DFT results

orthorhombic Mg7SiN6 (Ibam), +1.6% biaxial strain in the (001) plane by PBE → a-axis lattice constant 5.577 Å, b-axis length 10.44 Å, unit-cell parameter c 11.32 Å, mass density 2.843 g/cm³, average nearest-neighbor distance 2.003 Å, minimum distance from N to its nearest neighbors 1.769 Å
tetragonal PdNaCsI2Br4 (I-4m2) by r²SCAN → a-axis lattice constant 8.401 Å, unit-cell parameter c 8.885 Å, mass density 4.427 g/cm³, average nearest-neighbor distance 2.836 Å, minimum distance from Na to its nearest neighbors 3.744 Å, longest Na–neighbour distance in the first coordination sphere 3.744 Å
rhombohedral Mn2BiScO6 (R3), +3.6% uniaxial strain along [0001] by PBEsol → a-axis lattice constant 5.287 Å, unit-cell parameter c 14.33 Å, mass density 6.603 g/cm³, average nearest-neighbor distance 2.019 Å, minimum distance from Sc to its nearest neighbors 2.109 Å, longest Sc–neighbour distance in the first coordination sphere 2.165 Å
tetragonal InCuAg (I4mm), +0.5% uniaxial strain along [001] by r²SCAN → a-axis lattice constant 3.272 Å, unit-cell parameter c 9.459 Å, mass density 9.389 g/cm³, average nearest-neighbor distance 2.730 Å, minimum distance from In to its nearest neighbors 2.772 Å, longest In–neighbour distance in the first coordination sphere 3.272 Å
monoclinic Sn2MgO3 (P21/m), +1.2% uniaxial strain along [010] by PBE+D3(BJ) → a-axis lattice constant 5.994 Å, b-axis length 4.044 Å, unit-cell parameter c 8.539 Å, mass density 5.015 g/cm³, average nearest-neighbor distance 2.085 Å, minimum distance from Mg to its nearest neighbors 1.983 Å
Co2Si (Pnma), spins ferromagnetic by PBE → a-axis lattice constant 4.878 Å, b-axis length 3.711 Å, unit-cell parameter c 7.037 Å, mass density 7.609 g/cm³, average nearest-neighbor distance 2.304 Å [experiment: Co2Si (Pnma): a = 4.906, b = 3.729, c = 7.09 Å (powder, Guinier X-ray diffraction, on the paper's own axes), density = 7.28 g/cm³ (273 K)]
orthorhombic NbOS (Cmmm) by PBEsol → a-axis lattice constant 6.710 Å, b-axis length 8.546 Å, unit-cell parameter c 3.172 Å, mass density 5.148 g/cm³, average nearest-neighbor distance 2.171 Å
Au2CuInSn (P3m1) by r²SCAN → a-axis lattice constant 4.538 Å, unit-cell parameter c 5.586 Å, mass density 11.52 g/cm³, average nearest-neighbor distance 2.724 Å, minimum distance from In to its nearest neighbors 2.756 Å, longest In–neighbour distance in the first coordination sphere 3.227 Å
triclinic Nb2ScYO8 (P1) by PBE → a-axis lattice constant 5.145 Å, b-axis length 5.150 Å, unit-cell parameter c 5.379 Å, mass density 5.275 g/cm³, average nearest-neighbor distance 2.014 Å, minimum distance from Y to its nearest neighbors 2.202 Å
calcite-type manganous carbonate, spins ferromagnetic by PBE → a-axis lattice constant 4.818 Å, unit-cell parameter c 15.87 Å, mass density 3.589 g/cm³, average nearest-neighbor distance 1.482 Å [experiment: MnCO3 (rhodochrosite, R-3c): a = 4.768, c = 15.635 Å (single crystal, X-ray diffraction), density = 3.7 g/cm³ (at STP)]
trigonal Ge5Si3 (P3m1), -3.6% uniaxial strain along [0001] by PBEsol → a-axis lattice constant 3.971 Å, unit-cell parameter c 12.47 Å, mass density 4.363 g/cm³, average nearest-neighbor distance 2.377 Å, minimum distance from Ge to its nearest neighbors 2.352 Å, longest Ge–neighbour distance in the first coordination sphere 2.428 Å
cubic strontium titanium trioxide, at 5 GPa by PBE → a-axis lattice constant 3.906 Å, mass density 5.111 g/cm³, average nearest-neighbor distance 2.115 Å, mean Ti-site bond distance (CN = 6) 1.953 Å [experiment: SrTiO3 (Pm-3m) at ambient pressure: a = 3.905 Å, density = 5.12 g/cm³ (293 K)]
Mg10RhNi3 (P63/mmc) by PBE → a-axis lattice constant 8.418 Å, unit-cell parameter c 8.205 Å
tetragonal NbVO4 (P-421m), spins ferromagnetic by PBE → a-axis lattice constant 4.723 Å, unit-cell parameter c 5.978 Å, mass density 5.176 g/cm³, average nearest-neighbor distance 1.983 Å
tetragonal V3Ba2KO10 (P4/mmm) by PBE+U → a-axis lattice constant 3.776 Å, unit-cell parameter c 15.75 Å
Fe3Cd9Si (P63/mmc) by PBE → a-axis lattice constant 8.237 Å, unit-cell parameter c 8.199 Å
hexagonal ZrSiC2 (P63mc), -3% biaxial strain in the (0001) plane by PBEsol → a-axis lattice constant 3.186 Å, unit-cell parameter c 11.41 Å, mass density 4.746 g/cm³, average nearest-neighbor distance 1.953 Å, minimum distance from C to its nearest neighbors 1.900 Å, longest C–neighbour distance in the first coordination sphere 2.090 Å
orthorhombic VTiO4 (Pmc21), +2% biaxial strain in the (001) plane by PBE → a-axis lattice constant 3.885 Å, b-axis length 8.972 Å, unit-cell parameter c 5.817 Å, mass density 2.667 g/cm³, average nearest-neighbor distance 1.840 Å, minimum distance from O to its nearest neighbors 1.770 Å
trigonal AlGa4InN6 (P3m1), -2% uniaxial strain along [0001] by PBEsol → a-axis lattice constant 3.237 Å, unit-cell parameter c 15.52 Å, mass density 5.954 g/cm³, average nearest-neighbor distance 1.931 Å, minimum distance from Al to its nearest neighbors 1.875 Å, longest Al–neighbour distance in the first coordination sphere 1.942 Å
orthorhombic Nb2Ta3N5 (Amm2), -1% biaxial strain in the (001) plane by r²SCAN → a-axis lattice constant 2.852 Å, b-axis length 2.913 Å, unit-cell parameter c 25.64 Å, mass density 12.45 g/cm³, average nearest-neighbor distance 2.207 Å, minimum distance from Nb to its nearest neighbors 2.218 Å
Na4Mg2CS2 (P4/mmm) by PBE → a-axis lattice constant 4.665 Å, unit-cell parameter c 8.565 Å, mass density 1.931 g/cm³, average nearest-neighbor distance 2.607 Å
CaF2-type nickel disilicide by PBEsol → a-axis lattice constant 5.400 Å, mass density 4.846 g/cm³, average nearest-neighbor distance 2.338 Å, minimum distance from Si to its nearest neighbors 2.338 Å, longest Si–neighbour distance in the first coordination sphere 2.338 Å [experiment: a = 5.406 Å (cubic Fm-3m, diffraction), density = 4.83 g/cm³ (cubic, 298 K)]
tetragonal SrBaLi2F6 (P4/mmm) by PBEsol → a-axis lattice constant 3.895 Å, unit-cell parameter c 7.787 Å, mass density 4.959 g/cm³, average nearest-neighbor distance 2.090 Å
trigonal Al10NbW (P312), -3% uniaxial strain along [0001] by PBEsol → a-axis lattice constant 4.958 Å, unit-cell parameter c 8.665 Å, mass density 4.920 g/cm³, average nearest-neighbor distance 2.712 Å, minimum distance from W to its nearest neighbors 2.699 Å, longest W–neighbour distance in the first coordination sphere 2.863 Å
orthorhombic BST 50/50 (Amm2), +3% biaxial strain in the (001) plane by PBEsol → a-axis lattice constant 8.084 Å, b-axis length 5.749 Å, unit-cell parameter c 5.508 Å, mass density 5.406 g/cm³, average nearest-neighbor distance 2.067 Å, minimum distance from Sr to its nearest neighbors 2.641 Å
monoclinic Ni2PdPtSi4 (Pm) by LDA → a-axis lattice constant 5.284 Å, b-axis length 3.423 Å, unit-cell parameter c 5.779 Å, mass density 8.439 g/cm³, average nearest-neighbor distance 2.309 Å, conventional unit cell angle β 90.40 degrees
rhombohedral Mo3W5 (R32) by PBEsol → a-axis lattice constant 7.102 Å, unit-cell parameter c 8.695 Å, mass density 15.83 g/cm³, average nearest-neighbor distance 2.584 Å
monoclinic Pd2Pt2GeSi3 (Pm), +1.5% uniaxial strain along [001] by r²SCAN → a-axis lattice constant 5.631 Å, b-axis length 3.537 Å, unit-cell parameter c 12.34 Å, mass density 10.27 g/cm³, average nearest-neighbor distance 2.445 Å, minimum distance from Pt to its nearest neighbors 2.414 Å
orthorhombic Eu2GeP2 (Ibam) by PBE+U → a-axis lattice constant 6.422 Å, b-axis length 12.57 Å, unit-cell parameter c 6.374 Å
Ni4Mn3SnO12 (Im-3) by PBE+U → a-axis lattice constant 7.377 Å
Hf7ZrC8 (C2/m), at 10 GPa by PBE → a-axis lattice constant 10.29 Å, b-axis length 4.604 Å, unit-cell parameter c 9.209 Å, mass density 12.22 g/cm³, average nearest-neighbor distance 2.299 Å, minimum distance from Zr to its nearest neighbors 2.302 Å
tetragonal Ni2YNaF8 (I422) by PBE+U → a-axis lattice constant 5.377 Å, unit-cell parameter c 10.47 Å